{"compound": "(100) TeSe surface", "space_group": "C2", "system": "film thickness 5.6 Å", "method": "PBE", "electron affinity [eV]": 5.38}
{"compound": "InGaO3", "space_group": "R-3", "system": "(0001) surface, 14.1 Å film", "method": "MACE-MPA-0+D3(BJ) (machine-learned potential)", "surface energy [J/m2]": 1.55}
{"compound": "HfTi2Nb2C2N3", "space_group": "Imm2", "method": "PBEsol", "volume [Å³/atom]": 10.5}
{"compound": "orthorhombic silicon diselenide", "system": "point defect Vac_Se^{0}, silicon-rich, 36 atoms/cell", "method": "PBE+D4", "remark": "doubtful: it includes the strain energy of another functional's geometry", "formation energy [eV]": 1.55}
{"compound": "(11-20) ordered Ga0.6Al0.4Sb surface", "space_group": "R3m", "system": "film thickness 8.8 Å", "method": "PBE", "theoretical smallest direct gap [eV]": 1.018, "measured": "Ga0.6Al0.4Sb (alloy, F-43m): band gap 1.16 eV (300 K, cast ingot, p-type 8.6e17 to 2.8e18 cm-3, optical)"}
{"compound": "WNbO4", "space_group": "Cmmm", "method": "PBE", "density of states within about 0.2 eV of the Fermi level [states/eV per atom]": 0.500}
{"compound": "HfZrS3Te", "system": "point defect S_Te^{0} in a sheet, vs. pure elements, 36 atoms/cell", "method": "MACE-MPA-0 (machine-learned potential)", "formation energy [eV]": -0.94}
{"compound": "Ta2O5", "space_group": "Cmmm", "system": "(100) surface, 7.7 Å film", "method": "HSE06@PBE", "theoretical smallest direct gap [eV]": 5.130, "measured": "bulk Ta2O5 (Amm2): band gap 4.0 eV (powder, diffuse reflectance)"}
{"compound": "Zn3InAlO6", "space_group": "R3m", "system": "point defect Vac_O^{0} (site 6 of 6), vs. pure elements, 33 atoms/cell", "method": "LDA", "remark": "doubtful: it includes the strain energy of another functional's geometry", "formation energy [eV]": 4.79}
{"compound": "ordered InP0.5Sb0.5", "space_group": "P3m1", "method": "PET-OMat-S+D3(BJ) (machine-learned potential)", "remark": "without LO-TO splitting", "highest zone-center phonon frequency [cm-1]": 287}
{"compound": "InLiO", "space_group": "P4/mmm", "system": "at a (001) biaxial strain of -1.5%, indices referred to the ordered structure's axes", "method": "WC", "density of states within about 0.4 eV of the Fermi level [states/eV per atom]": 0.165}
{"compound": "AlIn5P2As3Sb", "space_group": "P1", "method": "PET-MAD-S 1.6 (machine-learned potential)", "bulk modulus [GPa]": 58}